First-principles data

Compound, Symmetry, System, Theory, Remark, Result, observed
Sr7W16SbO48, No. 1, -, r2SCAN+U, the magnetic order is undecided, maximum atomic magnetic moment μ_max 0.84 μ_B; net magnetization 0.19 T; ferromagnetic stabilization energy relative to the lowest competing magnetic order 0.0 meV per magnetic atom, -
tungsten hexaazide (W(N3)6), No. 147, -, r2SCAN+rVV10, -, density ρ 2.68 g/cm3; E_compound − E_competing phases 672 meV/atom; cohesive energy 4.44 eV atom⁻¹, -
indium tin iodide (InSn2I5), No. 140, "neutral In-site vacancy, indium-rich environment", r²SCAN, -, defect formation energy 1.64 eV, -
Mn5Si3-type Zr5Si3(0001) slab, -, -, r²SCAN, -, surface formation energy 1.88 J m-2, -
Ir7In, Fm-3m, -, r²SCAN, -, average volume per atom 14.8 A^3/atom, -
Pb5Zr3Ti2O15, Cm, -, HSE, -, calculated Eg 3.86 eV, -
rubidium platinum telluride (RbPt2Te3), No. 166, -, r2SCAN+rVV10, -, magnetic moment per atom 0.00 μB/atom, -
strontium lutetium tungsten oxide (SrLu7W8O32), No. 1, -, r2SCAN+U, -, heat of formation -2.91 eV atom⁻¹, -
magnesium zinc tin arsenide (MgZnSn2As4), No. 82, (101) surface plane, r²SCAN, may be polar, surface formation energy 0.80 J m-2, -
Pd-Ag compound Pd7Ag6, No. 166, (10-11) surface plane, r²SCAN, -, workfunction 4.49 eV, -
vanadium tungsten oxide (V3W2O12), No. 60, -, r²SCAN, -, maximum atomic magnetic moment μ_max 0.52 μ_B; net magnetization 0.13 T; unsigned degree of spin polarisation at EF 77 %; ferromagnetic stabilization energy relative to the lowest competing magnetic order 7 meV per magnetic atom, -
Y16Hf8N23F, No. 71, spin polarisation off, r²SCAN, -, average volume per atom 13.5 A^3/atom, -
ordered Hf0.5Zr0.5O2, No. 14, -, SCAN, -, calculated Eg 4.18 eV, -
yttrium vanadium oxide (Y2VO5), No. 15, -, r2SCAN+U, -, density ρ 4.57 g/cm3; E_compound − E_competing phases 68 meV/atom, -
Sr3Pd2, R-3, (10-11) surface, RPBE, -, RPBE adsorption energy of O -1.67 eV; RPBE adsorption energy of C 3.42 eV; difference in energy of adsorption (C minus O) at the GGA-RPBE level 5.089 eV, -
chalcopyrite copper aluminium disulphide, No. 122, -, r²SCAN, -, degree of elongation of the equilibrium particle shape 1.29; flatness of the crystal's equilibrium form 1; fraction of the Wulff shape covered by the predominant {hkl} family 54 %; average surface energy of the equilibrium crystal shape 0.65 J m-2; formation energy E_f of 5 nm NPs -0.873 eV atom⁻¹; Wadell sphericity of the Wulff polyhedron 0.92, -
cesium manganese phosphide (CsMnP), No. 129, -, r2SCAN+rVV10, -, maximum atomic magnetic moment μ_max 3.88 μ_B; net magnetization 0.00 T; ferromagnetic stabilization energy relative to the lowest competing magnetic order -465 meV per magnetic atom, "ordered moment 3.55 μB (powder, for Mn, 5 K, neutron diffraction)"
HgSbP, No. 156, -, r2SCAN+rVV10, -, average volume per atom 23.9 A^3/atom, -
CaTe2O5(011) slab, No. 14, -, r2SCAN+rVV10, -, surface formation energy 0.54 J m-2, -
NbCd8Zn7Si16P32, I-4, -, r²SCAN, -, density ρ 3.72 g/cm3; E_compound − E_competing phases 57 meV/atom; cohesive energy 3.56 eV atom⁻¹, -
Ga4Al4SnSb6Te, No. 216, spin polarisation off, r2SCAN+rVV10, -, average volume per atom 29.0 A^3/atom, -
CdZn3S4, P-43m, (210) surface, r²SCAN, -, surface formation energy 0.66 J m-2, -
Ti2GaC MAX phase, P63/mmc, dilute Ge solute, r²SCAN, -, E_sol(Ge_C) 2.08 eV; solution energy of Ge on the C site at saturation 3.29 eV; volume change per Ge atom substituting for C 14.2 Å^3, -
aluminum ruthenium tungsten oxide (Al15RuW8O48), No. 149, -, HSE, -, heat of formation -2.55 eV atom⁻¹, -